CrCoB8 [P2_12_12]; r²SCAN; magnetic moment: 0.00 μB/atom
NdOs2B2 [Fddd]; GGA-PBE; shear modulus: 61 GPa; Young's modulus: 166 GPa
Li2Sr2MnN4 [Cc]; r²SCAN; formation energy: -0.77 eV/atom
NiNbTe2 [Pmna]; r²SCAN; density: 7.09 g/cm³; energy above competing phases: -32 meV/atom; cohesive energy: 4.40 eV/atom; states at Fermi level: 0.52 per eV per atom
Ti3Co3BP2 [P-62m]; r²SCAN; formation energy: -0.93 eV/atom
ordered W0.5Mo0.5 [Fd-3m]; r²SCAN; bulk modulus: 297 GPa
half-Heusler TmPtSb; r²SCAN (remark: 4f levels left out); theoretical least direct gap: 0.27 eV
LiCo2O4 [C2/c]; a test of r2SCAN+U's magnetic order (no splitting calculated); mean altermagnetic splitting in HSE06: 0.000 eV
CoFeTe2 [P-3m1], no spin; r2SCAN+rVV10; formation energy: 0.20 eV/atom
α-bismuth niobate; r²SCAN; theoretical band gap: 3.47 eV [observed: optical gap 3.08 eV (at an unstated temperature, by diffuse reflectance, on a polycrystal)]
YAuO2 [R-3m]; r²SCAN; formation energy: -2.44 eV/atom
As2Se3 [C2]; rev-vdW-DF2; volume: 25.8 Å³/atom [observed: As2Se3 (P21/c): volume 25.62 Å³/atom (diffraction)]